Computed values

Calculations on ClHK₂O [P2₁/m] (-1% uniaxial strain parallel to [001]) with sX-LDA yield a theoretical band gap of 5.07 eV.
With r2SCAN+D3(BJ), we obtain for H₂Mg₂O₃ [P3̄m1] a theoretical band gap of 4.86 eV.
With GW (G₀W₀@PBEsol), we obtain for hexagonal lithium phosphide [P6₃/mmc] (external pressure of 3 GPa) a theoretical band gap of 1.36 eV.
Calculations on Na₂S₄SiZn [I4̄] with DD-r2SCANH yield a theoretical band gap of 5.43 eV.
Calculations on M'-yttrium tantalate [P2/c] ((010) in-plane biaxial strain of -1.5%) with DD-PBE0 yield a theoretical band gap of 6.26 eV. In the lab, YTaO4 (P2/c) shows an optical gap of 5.1 eV (at an unstated temperature, from absorption and luminescence, on a powder).
With HSE06, we obtain for RbMgBi [P4/nmm] (-2.25% biaxial strain in the (110) plane, other dimensions held) a theoretical band gap of 1.00 eV.
With PBEsol, we obtain for diiron boride [C2/m] a theoretical band gap of 0.00 eV. As measured, Fe2B (I4/mcm) has a band gap of 0 eV (a metal, no gap).
With evGW0@r2SCAN, we obtain for orthorhombic beryllium silicon nitride (+1.6% biaxial strain parallel to (001), zero out-of-plane strain) a theoretical band gap of 7.07 eV.
With HSE06, we obtain for CuTi₂Zn [I4/mmm] a theoretical band gap of 0.00 eV.
Calculations on Cd₃HgPt₄ [I4/mmm] (at the lattice parameters of Cd₃Pt₄Zn) with HSE12 yield a theoretical band gap of 0.00 eV.
Calculations on GeMo [Cmcm] (at the lattice parameters of MoSi) with HSE06 yield a theoretical band gap of 0.00 eV.
With HSE06, we obtain for TaNiGa [P-6m2] a theoretical band gap of 0.00 eV.
With WC, we obtain for FNa₃Te [Pm3̄m] ((001) in-plane biaxial strain of -0.8%) a theoretical band gap of 2.21 eV.
Calculations on CdHgS₄Zn₂ [P4̄2m] (under +3.6% shear between [110] and [001]) with PBEsol yield a theoretical band gap of 0.88 eV.
With HSE06, we obtain for Na2SiSeO6 [R3] (+0.75% biaxial strain in the (11-20) plane) a theoretical band gap of 5.03 eV.
With GW (G₀W₀@HSE06), we obtain for Al₃In₂N₅ [R3m] (external pressure of 20 GPa) a theoretical band gap of 2.79 eV.
Calculations on GdKTe₂ [R3̄m] (+1.6% uniaxial strain parallel to [0001]) with LDA yield a theoretical band gap of 0.53 eV.
With PBEsol, we obtain for BeHgS₃Zn [Imm2] ((100) in-plane biaxial strain of +0.75%) a theoretical band gap of 1.22 eV.
With HISS, we obtain for Ru5GeSi4 [P4/mmm] a theoretical band gap of 0.00 eV.
Calculations on Cu2HgSiSe2S2 [Fmm2] with evGW0@r2SCAN yield a theoretical band gap of 0.95 eV.
Calculations on rock-salt calcium polonide with PBEsol yield a theoretical band gap of 1.22 eV.
Calculations on La2GaSi3 [C2] with r2SCAN+SOC yield a theoretical band gap of 0.00 eV.
Calculations on O₇Si₂SrZr [C2] (at the lattice parameters of SrZrGe₂O₇) with HSE06 yield a theoretical band gap of 6.01 eV.
Calculations on Al₃Ba₂GaTe₈ [P4̄2m] with HISS yield a theoretical band gap of 2.34 eV.